PrCoGe3 (I4mm): theory against experiment

Lattice constant c: calculated: DFT (PBEsol) 9.749 Å | expt.: 9.829 Å (single crystal, 300 K, single-crystal X-ray diffraction)
Lattice constant a: calculated: DFT (PBEsol) 4.234 Å | expt.: 4.309 Å (single crystal, 300 K, single-crystal X-ray diffraction)